Calculated properties

r²SCAN predicts that AlInPSb [P3m1] has an average volume per atom of 27.5 Å3/atom.

GFN1-xTB (tight binding) predicts that GeSiC [P3m1] (P = 1.5 GPa) has an average volume per atom of 15.2 Å3/atom.

PET-OMAD-S (machine-learned potential) gives Ga4CdSb4Se [R3m] an average volume per atom of 28.5 Å3/atom.

As measured, Y2O3 (Ia-3) has a volume of 15.07 Å³/atom (298 K, diffraction). PET-OMat-S+D3(BJ) (machine-learned potential) gives Y2O3 [C2/m] an average volume per atom of 13.5 Å3/atom.

SevenNet-l3i5 (machine-learned potential) predicts that Hg4BeS3Te2 [R3m] has an average volume per atom of 28.0 Å3/atom.

SevenNet-l3i5 (machine-learned potential) predicts that SnLi2GeSe3S [Cm] has an average volume per atom of 25.1 Å3/atom.

LDA gives MoZr5 [C2/m] an average volume per atom of 20.3 Å3/atom.

vdW-DF3-opt2 predicts that Co2Al2Si [P-3m1] (-2% uniaxial strain along [0001]) has an average volume per atom of 12.6 Å3/atom.

GFN1-xTB (tight binding) predicts that zinc-blende SiGe (+1.2% axial strain in the [001] direction) has an average volume per atom of 23.2 Å3/atom.

GGA-PBEsol predicts that W3Ta2Hf [P-3m1] has an average volume per atom of 16.9 Å3/atom.

PET-OMat-S (machine-learned potential) predicts that Ba3Sb2O8 [R-3m] (under biaxial strain of +1.2% in the (0001) plane) has an average volume per atom of 18.6 Å3/atom.

As measured, Ti (P63/mmc) has a volume of 17.66 Å³/atom (diffraction). GFN1-xTB (tight binding) gives hcp Ti an average volume per atom of 18.2 Å3/atom.

PET-OMat-S+D3(BJ) (machine-learned potential) gives LaSb2O4Cl [P4/mmm] an average volume per atom of 16.5 Å3/atom.

mBEEF gives Mo2VNb5 [C2] an average volume per atom of 16.5 Å3/atom.

PET-OMat-S (machine-learned potential) predicts that AlNiRuNb [I-4m2] (P = 2 GPa) has an average volume per atom of 14.2 Å3/atom.

GGA-PBEsol predicts that PtNi5 [P-6m2] (+1.5% biaxial strain in the (0001) plane) has an average volume per atom of 11.7 Å3/atom.

GGA-PBEsol gives Mg3CdSeTe3 [P3m1] an average volume per atom of 31.7 Å3/atom.

r²SCAN+D3(BJ) predicts that As4Se4IBr3 [Cm] has an average volume per atom of 27.7 Å3/atom.

HSE gives Al4PdNiRu4 [Amm2] (-1% axial strain in the [001] direction) an average volume per atom of 13.1 Å3/atom.

GGA-PBEsol gives Al2GaBP4 [R3m] (under biaxial strain of -1.2% in the (0001) plane) an average volume per atom of 17.8 Å3/atom.

HSE06+D3(BJ) predicts that InBiS3 [Cmc21] has an average volume per atom of 23.9 Å3/atom.

As measured, unstrained WP (Pnma) has a volume of 14.39 Å³/atom (diffraction). r²SCAN predicts that MnP-type WP (under biaxial strain of -1% in the (010) plane) has an average volume per atom of 14.4 Å3/atom.

GGA-PBEsol gives W2TiC2 [Immm] an average volume per atom of 11.5 Å3/atom.

GGA-PBEsol predicts that Ir2AlSc [P4/mmm] has an average volume per atom of 14.7 Å3/atom.

EAM (force field) gives Al2TaTi [P2/m] an average volume per atom of 17.5 Å3/atom.

GAM predicts that Pb3SnLa4O4 [I4mm] has an average volume per atom of 25.5 Å3/atom.

LAK gives TiAgNaRb2S4 [C222] an average volume per atom of 28.9 Å3/atom.

r²SCAN gives W4VN5 [P-6m2] an average volume per atom of 9.9 Å3/atom.

PET-OMat-S+D3(BJ) (machine-learned potential) gives Al2GaN3 [Imm2] an average volume per atom of 10.8 Å3/atom.

GGA-PBEsol predicts that ZnCaBa2C4O12 [Pm] has an average volume per atom of 12.5 Å3/atom.

r²SCAN gives Zr4SeS [P-6m2] an average volume per atom of 21.2 Å3/atom.

r²SCAN gives LaCdRbF6 [P312] an average volume per atom of 21.1 Å3/atom.